First-principles data

- AlGa$_5$InAs$_7$ (R3m), neutral vacancy on the As sublattice (site 1 of 7), relative to the pure elements, supercell of 42 atoms: r2SCAN+D3(BJ)-ATM (remark: doubtful: it includes the strain energy of another functional's geometry) energy of formation 3.8 eV
- NbW4CN4 (P3m1), P substituting for N (site 3 of 4), 8.33% P: HSE06 DOS within ~0.4 eV of E$_F$ 0.315 states/eV per atom
- Ru$_3$Ta$_2$La (P4/mmm), neutral Ru-on-Ta antisite defect, relative to the pure elements, supercell of 24 atoms: r²SCAN energy of formation 2.3 eV
- AuNaSe$_2$ (P2$_1$/c): PBEsol average volume per atom 24 Å^3/atom [experiment: volume 23.74 Å³/atom (diffraction)]
- AlPtRhHf (I-4m2), substitutional Ta on the Hf site, 1 of 8 replaced: PBEsol DOS within ~0.4 eV of E$_F$ 0.441 states/eV per atom
- Cu$_6$Ba$_3$SiGe$_2$ (C2/m): r²SCAN bulk modulus B$_0$ 61 GPa
- In5GaN6 (R3), P substituting for N (site 4 of 4), 1 in 12: PBEsol+D3(BJ) (remark: doubtful: it includes the strain energy of another functional's geometry) energy of substitution 1.2 eV
- InTlZn$_3$Se$_6$ (R3): PET-OMat-S+D3(BJ) (machine-learned potential) bulk modulus B$_0$ 41 GPa
- In$_2$NP (Cm), substitutional Si on the P site (site 3 of 3), 1 of 9 replaced: PBEsol energy of substitution 1.7 eV
- RuLaMg (P-62m): PBEsol (remark: without LO-TO splitting) top zone-centre optical mode 310 cm-1
- Ga$_7$Cu$_5$Sc (Cm): PBEsol DOS within ~0.4 eV of E$_F$ 0.265 states/eV per atom
- Hf5VC2N4 (P3m1), neutral N vacancy (site 4 of 4), 48-atom cell: r²SCAN mean outward relaxation of the nearest neighbours around the defect 0.074 Å, maximum host-atom displacement Δr$_{max}$ 0.150 Å
- Au$_5$Ba (P6/mmm), (10-10) surface, 12.0 Å slab: HSE06 computed VBM–CBM gap 0.0 eV [experiment: bulk Au5Ba (P6/mmm): band gap 0 eV (a metal, no gap)]
- Y2RhGa3 (P63/mmc), (10-10) surface, 14.2 Å film: vdW-DF-C09 (remark: doubtful: it includes the strain energy of another functional's geometry) surface formation energy 1.4 J/m^2
- Hg$_2$RbF$_5$ (Immm), neutral vacancy on the Rb sublattice, 32-atom host supercell: BEEF-vdW computed max. energy gap near E$_F$ 1.698 eV, computed E$_{LUMO}$ − E$_{HOMO}$ 0.000 eV
- VZnO$_3$ (Cmcm), (010) surface, 20.3 Å slab: HSE06 surface formation energy 0.7 J/m^2
- ZnNiCoTi (F-43m), (110) surface, 4.1 Å slab: OFR2 (remark: doubtful: it includes the strain energy of another functional's geometry) surface formation energy 2.0 J/m^2
- Co4PtNi (P6/mmm), neutral Co-on-Pt antisite, 36-atom cell: PBEsol+DMFT largest persistent d-electron local moment in the paramagnet 1.274 Bohr magnetons, largest instantaneous d-shell magnetic moment 1.782 Bohr magnetons
- BaO$_2$ (Cmce), neutral vacancy on the O sublattice (site 2 of 2), 24-atom host supercell: PBEsol computed max. energy gap near E$_F$ 2.720 eV, computed E$_{LUMO}$ − E$_{HOMO}$ 2.720 eV
- NbK$_2$Cl$_2$Br$_4$ (C2/m), (110) surface, 11.7 Å slab: PBEsol DOS within ~0.2 eV of E$_F$ 1.139 states/eV per atom
- FeCrV (P4/nmm): PET-OMat-S (machine-learned potential) C$_{44}$ 80.33 GPa, ν (Hill average) 0.291, polycrystalline P-wave velocity 6.392 km/s, speed of sound (shear waves, polycrystal) 3.470 km/s, Debye temperature derived from elastic moduli 504.1 K
- Pt$_9$Ca$_2$Sr (C2/m), substitutional Hf on the Ca site, 1 of 6 replaced: BEEF-vdW (remark: doubtful: it includes the strain energy of another functional's geometry) energy of substitution 0.8 eV
- AgCd2GaS4 (Pmn21), Bi substituting for S (site 3 of 3), 1 in 16: r²SCAN (remark: doubtful: differences from other cells or methods may come from unequal k-meshes, smearings or other settings) maximum local spin moment 0.253 Bohr magnetons
- Al$_3$Ga$_2$P$_5$ (R3m), (11-20) surface, 5.8 Å slab: PBEsol E$_{vac}$ − E$_{CBM}$ 5.2 eV